crystal, symmetry, case, theory, remark, VBM depth below vacuum [eV], measured
ordered Sc0.5In0.5N(10-10) slab, R-3m, 3.8 Å thick, DFT-PBE, -, 4.16, -
tellurium(0001) slab, P3_121, 6.0 Å thick, r2SCAN+D3(BJ), -, 5.84, Te (P3121): ionisation energy 4.9 eV (sum of gap and electron affinity)
NaNbCl6, P21/c, "sheet, 1 layer", r2SCAN+D3(BJ), -, 8.00, -
ordered Sn0.5Ge0.5Se, Pmc2_1, "2D sheet, layer count 2", rev-vdW-DF2, doubtful, 4.22, -
GaAlNAs, R3m, "(11-20) surface, 7.2 Å film", DFT-PBE, -, 5.01, -
Ge3SSeTe(010) slab, Cm, 8.0 Å thick, DFT-PBE, -, 4.95, -
In2NP(11-20) slab, P3m1, 5.7 Å thick, DFT-PBEsol, -, 5.23, -
barium dichloride(10-10) slab, P-62m, 20.8 Å thick, DFT-PBEsol, -, 6.84, -
tetragonal hafnium(IV) oxide(100) slab, -, 7.1 Å thick, HSE06@PBE, -, 6.94, -
GeN2OSi(001) slab, P2_1, 9.6 Å thick, DFT-PBEsol, -, 6.52, -
ordered AlSe0.5S0.5, P-3m1, "2D sheet, layer count 2", PBEsol+D3, -, 5.81, -
CGePbSi(11-20) slab, P3m1, 7.6 Å thick, DFT (LDA), -, 4.69, -
β-gallium monosulfide, -, "2D sheet, 1L", r2SCAN+D3(BJ), -, 6.60, GaS (P63/mmc): ionisation energy 6.5 eV (ultraviolet photoemission in ultrahigh vacuum)
lithium aluminum disulfide(11-20) slab, P3m1, 7.5 Å thick, DFT-PBE, -, 6.30, -
ordered In0.5Ga0.5N(010) slab, Cm, 8.5 Å thick, DFT (r2SCAN), -, 5.65, -
rock-salt rubidium chloride(001) slab, Fm-3m, 16.4 Å thick, DFT-PBE, -, 5.97, -